Crystal, Space group, measured, Method, Remark, Result
CoCuAl2, Pmc21, -, PET-OMat-S (machine-learned potential), without LO-TO splitting, maximum zone-center phonon frequency (no LO-TO splitting) 437 1/cm
tetragonal CsMn2P2, "I4/mmm, no. 139", volume = 23.87 Å³/atom (diffraction), DFT-PBE, -, volume per atom 21.5 Å³ per atom